Calculated properties

Compound	Symmetry	experiment	Theory	Remark	Formation enthalpy [eV/atom]
CuPt₅	No. 65	-	HSE	-	-0.1
CrCu₂S₄	No. 111	-	r2SCAN+rVV10	-	-0.5
Cu₄Ru	No. 166	-	MACE-MPA-0 (machine-learned potential)	-	0.1
Mg2HfTiN4	P2/m	-	PET-OMat-S (machine-learned potential)	-	-1.4
Br₅ClInSr₂Tl	No. 1	-	GGA-PBEsol	-	-1.7
Sc2SbS	P-6m2	-	PET-MAD-S 1.6 (machine-learned potential)	-	-1.5
AuNiSr₄	No. 123	-	HSE	-	-0.2
KO₂Tl	No. 194	-	r²SCAN	-	-1.2
BrCs₃F₂	No. 164	-	r²SCAN	-	-2.6
wurtzite gallium(III) antimonide	No. 186	GaSb (F-43m): formation enthalpy = -41.9 kJ/mol, or -0.217 eV per atom	LDA	-	-0.1
BaP₂V₂	No. 139	-	LDA	-	-0.9
Pt2In2B	Immm	-	GGA-PBEsol	-	-0.2
IrScYZn	No. 216	-	r2SCAN-L	-	-0.7
FeInLa₂O₆	No. 148	-	optB86b-vdW	not the ground state; doubtful: it includes the strain energy of another functional's geometry	-2.6
Zr2CO	R3m	-	OFR2	-	-1.9
AsKNa₂	No. 225	-	rSCAN	-	-0.5
InCdBiBr4Cl2	C2	-	r²SCAN	-	-1.1
AgNb₃Ru₄	No. 139	-	HSE	-	-0.3
CdPSeTl	No. 160	-	PET-MAD-S 1.6 (machine-learned potential)	-	-0.3
Ag₂K₂S₄Th	No. 12	-	r2SCAN+D4	doubtful: it includes the strain energy of another functional's geometry	-1.4
CGaHfNb	No. 164	-	HSE	-	-0.8
CaPRh	No. 109	-	HSE	-	-1.1
BaCuO2	Cmcm	-	mBEEF	doubtful: it includes the strain energy of another functional's geometry	-1.9
AgCs₅O₂Te	No. 123	-	AM05	doubtful: it includes the strain energy of another functional's geometry	-0.9